First-principles data

BaLaAgS₃ (barium lanthanum silver sulfide) (Cmcm, #63) by B3LYP => computed lowest direct band-gap energy E_dir 3.489 eV
Na₄WO₅ (sodium tungsten oxide) (I4, #79) by SevenNet-l3i5 (machine-learned potential) => K_0 41 GPa
Cu2 Ga3 Ni1 Sc2 Zr1 (Ima2, #46) by HISS => computed band-gap energy 0.0 eV
Ge3 S1 Se2 Sn1 Te1 (Amm2, #38) by LDA (remark: doubtful: it includes the strain energy of another functional's geometry) => E_f -0.3 eV per atom
LaZnAl2Si (I4mm) by PBEsol => electronic DOS in a window of about ±0.2 eV centered on the Fermi energy 0.487 states/eV per atom
C₁₀H₃₄N₄Li₂O₂₂P₄ (P1̄, #2) by LDA => computed lowest direct band-gap energy E_dir 4.234 eV
Br (Immm, #71) by r2SCAN+rVV10 => volume 29 Å^3/atom; vs experiment: Br (Cmce): volume 32.57 Å³/atom (123 K, diffraction)
Ga1 Mg2 N4 Sb1 (Pmn2₁, #31) by GLLB-SC => computed band-gap energy 3.0 eV
Hf1 Se5 Te5 Zr4 (P3m1, #156), uniaxial strain ∥ [11̄00]: +1.5% by r2SCAN+rVV10 => computed band-gap energy 0.0 eV
NiPd2CuSn4 (C2/m), -1.2% uniaxial strain along [001] by PET-MAD-S 1.6 (machine-learned potential) => volume 19 Å^3/atom
BaGa2P2O7 (R32) by N12 (remark: doubtful: the cell's symmetry or starting geometry may have kept it from a lower structure) => harmonic average of the effective mass of holes over crystal directions 1.293 m_0
SrCaS2O8 (R-3) by SevenNet-l3i5 (machine-learned potential) => K_0 47 GPa
BeZn₃Se₄ (beryllium zinc selenide) (P4̄3m, #215) by LDA => harmonic average of the effective mass of holes over crystal directions 0.286 m_0
MgZrF₆ (magnesium zirconium fluoride) (Fm3̄m, #225) by HSE06 => a-axis length 7.991 Å, ρ_calc 2.988 g/cm³, ⟨d_NN⟩ 1.990 Å
intermetallic Ba₂PtFeZn₆ (Fm3̄m, #225) by SevenNet-l3i5 (machine-learned potential) => E_f -0.2 eV per atom
Y₂Bi₄O₉ (yttrium bismuth oxide) (C2/m, #12) by HSE12s => computed lowest direct band-gap energy E_dir 2.005 eV
intermetallic TaMoNi₁₂Ga₂ (I4/mmm, #139) by r2SCAN => electronic DOS in a window of about ±0.4 eV centered on the Fermi energy 0.564 states/eV per atom
CsPrS₂ (cesium praseodymium sulfide) (R3̄m, #166) by r2SCAN => maximum spin magnetic moment on a single atom 1.864 μ_B
Mg6 Se1 Te5 (C2/m, #12), uniaxial strain ∥ [010]: -3.6% by HSE06 => computed lowest direct band-gap energy E_dir 1.383 eV, harmonic average of the effective mass of holes over crystal directions 0.320 m_0, strain energy 9.463 meV/atom, uniaxial stress (+ tensile, − compressive) -3.428 GPa
C₄H₁₄Br₂CoN₂O₆ (P2₁/c, #14), lattice parameters set to C₄H₁₄Cl₂CoN₂O₆ values by HSE06 => computed band-gap energy 4.7 eV
intermetallic MnAg₂Ga (P4/mmm, #123) by LDA => magnetization M 0.0 μ_B/atom
ordered GaSe₀.₅S₀.₅ (R3m, #160), R3m configuration, 50% heteroatomic pairs by PBEsol+D3(BJ) (remark: doubtful: it includes the strain energy of another functional's geometry) => energy per atom referenced to the P2/m atomic arrangement 3.472 meV/atom
InBAsSb (P4/mmm) by HSE06 => computed band-gap energy 0.0 eV
CaRuN3 (Cmcm) by HSE06 (remark: doubtful: it includes the strain energy of another functional's geometry) => E_f -0.1 eV per atom